GeSi₂ in I4₁/amd (at 1 GPa) was studied in DFT (LDA), where its volume per atom equals 20.3 Å³ per atom.
As measured, Au (P63/mmc) has a volume of 17.77 Å³/atom (diffraction). hcp Au was studied in EAM (force field), where its volume per atom equals 17.0 Å³ per atom.
Within DFT (PBEsol), CuAgCdSnS₂Se₂ in P1 is found to have a volume per atom of 23.8 Å³ per atom.
Measurements on Sr2CuO3 (Immm) find a volume of 14.54 Å³/atom (diffraction). Sr₂CuO₃ in Immm was studied in PET-OMat-S (machine-learned potential), where its volume per atom equals 14.9 Å³ per atom.
Within PBEsol+SOC, HfAgGa in P6̄m2 is found to have a volume per atom of 17.4 Å³ per atom.
Within GAM, MgCuZnCdSe4 in I-4 (at 4 GPa) is found to have a volume per atom of 24.6 Å³ per atom.
Measurements on unstrained ZrN (Fm-3m) find a volume of 11.99 Å³/atom (diffraction). rock-salt ZrN (-1.6% (110) biaxial strain) was studied in DFT (LDA), where its volume per atom equals 11.4 Å³ per atom.
Within vdW-DF3-opt1, Y3NbN4 in Cmmm is found to have a volume per atom of 13.1 Å³ per atom.
Within DFT (r2SCAN), CaPbF₆ in Fm3̄m (at 4 GPa) is found to have a volume per atom of 18.9 Å³ per atom.
Within DFT (PBEsol), Cs2WO2S2 in C2/c is found to have a volume per atom of 28.4 Å³ per atom.
Within DFT (r2SCAN), Ta2RhPd in P4/mmm is found to have a volume per atom of 15.8 Å³ per atom.
Within r²SCAN+D3(BJ), K2AlTlTe4 in I-42m is found to have a volume per atom of 33.2 Å³ per atom.